Simulation summary

Within r²SCAN+rVV10, a (11-20)-oriented Sn2Ge3SeTe4 surface (R3m) (slab thickness = 8.7 Å) is found to have an IP of 4.95 eV.
The (010) facet of Rb2AgNbS4 (rubidium silver niobium sulfide) (Fddd) (slab thickness = 16.9 Å) was studied in HSE06, where its calculated min. direct gap equals 2.591 eV.
Within HSE06, a (110)-oriented HfSeTe surface (F-43m) (slab thickness = 11.0 Å) is found to have a calculated bandgap energy of 0.59 eV.
MnFe3Se4F4 (P3m1) was studied in rev-vdW-DF2, where its E_form equals -0.98 eV atom⁻¹.
Within HSE06+D3(BJ), Au substituting for In in Bi2Te3-type In2Te3 (R-3m) (7.14% Au) is found to have a DOS near E_F (about ±0.4 eV) of 0.276 states/eV per atom.
Within r²SCAN+D3(BJ)-ATM, the neutral zinc vacancy (V_Zn) (site 1 of 2) in Cd3Zn2SSe4 (Cm) (30-atom cell, chemical potentials of the pure elements) is found to have a ΔE_f of 3.75 eV.
When bulk YNbO4 (monoclinic fergusonite, C2/c) is measured, the band gap is 4.55 eV (powder, UV-vis diffuse reflectance). The (010) facet of YNbO4 (yttrium niobium oxide) (P2/c) (slab thickness = 16.2 Å) was studied in r2SCAN, where its calculated min. direct gap equals 3.700 eV.
NaLiZnO2 (C2/m) was studied in MACE-MPA-0+D3(BJ) (machine-learned potential) (remark: doubtful: it relaxed to a cell whose proportions differ from the given one's by over 8%; without LO-TO splitting), where its ω_max(Γ) equals 608 cm⁻¹.
Within LDA, the (010) surface of SrVO3 (P21/m) (5.9 Å film) is found to have a calculated bandgap energy of 0.42 eV.
Silicon replacing aluminum (Si_Al) (next to 4 As) in Ga2Al4N3As3 (P3m1) (1 in every 12 substituted) was studied in r2SCAN, where its energy of substitution equals 1.11 eV.
Within PBEsol, chlorine replacing selenium (Cl_Se) (site 2 of 3) in Cd7Se6Te (I-4m2) (1 in every 12 substituted) (remark: doubtful: the moment doesn't fit the electron count, so bands are partly filled on this k-mesh) is found to have a total spin moment per cell of 0.554 μ_B and a max. atomic spin moment m_s of 0.025 μ_B.
Within PET-MAD-S 1.6 (machine-learned potential), the (101) facet of Ag2HgI4 (silver mercury iodide) (I-42m) (slab thickness = 5.7 Å) is found to have a surface energy σ of 0.11 J/m^2.
Within HSE06, iodine replacing selenium (I_Se) (next to 1 Ag, 2 Ga and 1 Mg) in MgAgGaSe3 (magnesium silver gallium selenide) (Cm) (I doping level: 5.56%) is found to have a calculated widest band gap in the vicinity of the Fermi level of 1.141 eV and a calculated E_gap (HOMO-LUMO) of 0.000 eV.
RbKMoCl4Br2 (C2) was studied in HSE06, where its E_form equals -1.48 eV atom⁻¹.
Hf3TiV2Si4Ge2 (Pmm2) was studied in optB86b-vdW (remark: doubtful: it includes the strain energy of another functional's geometry), where its E_form equals -0.36 eV atom⁻¹.
The neutral gold vacancy (V_Au) (next to 6 Au and 8 Mg) in Mg4Au3Ge (magnesium gold germanide) (P4/mmm) (32-atom cell, chemical potentials of the pure elements) was studied in r2SCAN, where its ΔE_f equals 1.11 eV.
Within LDA, the (010) surface of PbCd3Se2Te2 (Amm2) (5.0 Å film) is found to have a calculated min. direct gap of 1.158 eV.
Within PBEsol+D3, a (010)-oriented intermetallic SrCaAuZn surface (Amm2) (slab thickness = 4.3 Å) is found to have a DOS near E_F (about ±0.2 eV) of 0.732 states/eV per atom.
Within optB86b-vdW, antimony replacing platinum (Sb_Pt) in PtTeCl2 (P21/m) (1 in every 8 substituted) is found to have a total spin moment per cell of 0.998 μ_B and a max. atomic spin moment m_s of 0.140 μ_B.
VMoTaO6 (vanadium molybdenum tantalum oxide) (P-421m) was studied in PBEsol, where its bulk modulus B equals 261 GPa.
In2SbAsSn2S2 (Pm) was studied in SevenNet-l3i5 (machine-learned potential), where its atomic volume equals 30.5 Å3/atom.
a (110)-oriented intermetallic Ba2MgBi2 surface (Cmc21) (slab thickness = 9.6 Å) was studied in r2SCAN, where its surface energy σ equals 0.66 J/m^2.
The (100) surface of Zr3Ta2C5 (C2/m) (18.7 Å film) was studied in TM, where its calculated bandgap energy equals 0.00 eV.
Indium replacing manganese (In_Mn) in intermetallic MnAl (Pm-3m) (1 in every 16 substituted) was studied in r2SCAN, where its energy of substitution equals 1.89 eV.